| Compound | Space group | Functional | Formation energy from the elements [eV per atom] | experiment |
|---|---|---|---|---|
| monoclinic In2S3 | Cc, monoclinic | PET-OMAD-S+D3(BJ) (machine-learned potential) | -0.64 | In2S3 (I41/amd): formation enthalpy = -360 kJ/mol (298 K, thermochemical tables) |